crystal & space group & system & functional & result & expt. \\
\hline
orthorhombic platinum monosilicide & Pnma & - & r2SCAN & E$_{form}$ -0.69 eV per atom & formation enthalpy -120 kJ/mol, or -0.62 eV/atom (298.15 K) \\
cubic UNiBa$_2$O$_6$ & Fm$\bar{3}$m & element: Ni & PBEsol, harmonic & PBEsol frequency of the lowest zone-center optical mode (imaginary given as negative) 65 cm-1; highest zone-centre vibrational frequency in PBEsol neglecting LO–TO splitting 697 cm-1; PBEsol frequency of the softest cell-doubling mode (negative values denote imaginary modes) 65 cm-1; largest imaginary phonon frequency from PBEsol (shown as negative, 0 if none) 0 cm-1; upper edge of the PBEsol phonon spectrum 697 cm-1; ⟨ω$_{ph}$⟩ from PBEsol 266 cm-1 & highest zone-centre phonon 743 cm⁻¹ (powder, Raman) \\